Simulation summary

According to GGA-PBE, alumotantite (AlTaO<sub>4</sub>) has a calculated E<sub>g</sub> of 3.40 eV. At the rev-vdW-DF2 level, a (100) slab of Ti<sub>5</sub>NbN<sub>6</sub> (C2/m) (19.1 Å film) shows a calculated E<sub>g</sub> of 0.00 eV. At the RPBE level, a (11-20) slab of SnGe<sub>3</sub> (R3m) (8.3 Å film, hydrogen-capped) shows a calculated E<sub>g</sub> of 0.84 eV. At the LDA level, a free-standing 2D crystal of 3R-MoSe<sub>2</sub> (1 layer) shows a calculated E<sub>g</sub> of 1.63 eV. When MoSe2 (R3m) is measured, the optical gap is 1.54 eV (nanostructure, 1 layer, photoluminescence). According to GGA-PBE, a (001) slab of bcc In (13.3 Å film) has a calculated E<sub>g</sub> of 0.00 eV. Experiment gives bulk In (I4/mmm) a band gap of 0 eV (a metal, no gap). According to HSE06, cubic SrF<sub>2</sub> has a calculated E<sub>g</sub> of 9.10 eV. According to PW91, a slab model of the (010) surface of SnSiO<sub>4</sub> (about 9 Å thick ({100} on the underlying tetragonal axes), with Se for the outermost O) has a calculated E<sub>g</sub> of 0.71 eV. According to LDA, BaSrHfZrO<sub>6</sub> (Pmmm) has a calculated E<sub>g</sub> of 3.33 eV. At the HSE06 level, a free-standing 2D crystal of SnPtS<sub>4</sub> (C2/m) (3 layers) shows a calculated E<sub>g</sub> of 1.78 eV. At the HSE06@PBE level, a free-standing 2D crystal of ZrSSe (P3m1) (5 layers) shows a calculated E<sub>g</sub> of 1.21 eV. As measured, bulk ZrSSe (alloy, P-3m1) has a band gap of 1.32 eV (optical absorption). According to vdW-DF-C09, a (10-11) slab of Au<sub>2</sub>In<sub>3</sub>Sn (R-3m) (12.0 Å film) has a calculated E<sub>g</sub> of 0.00 eV. At the GGA-PBEsol level, Al2AsSb (Pmm2) shows a calculated E<sub>g</sub> of 0.51 eV. At the LAK level, In<sub>4</sub>AsP<sub>2</sub>Sb (P-42m) shows a calculated E<sub>g</sub> of 0.34 eV. At the PBE0@PBE level, a slab model of the (110) surface of InN (about 11 Å thick, with B for the outermost In) shows a calculated E<sub>g</sub> of 1.38 eV. According to LDA, a (010) slab of MoAl<sub>2</sub> (Cmmm) (6.1 Å film) has a calculated E<sub>g</sub> of 0.00 eV. As measured, bulk MoAl2 (phase not stated) has a band gap of 0 eV (metallic, no gap). According to GLLB-SC, Hf<sub>2</sub>TiS<sub>6</sub> (C2/m) has a calculated E<sub>g</sub> of 1.22 eV.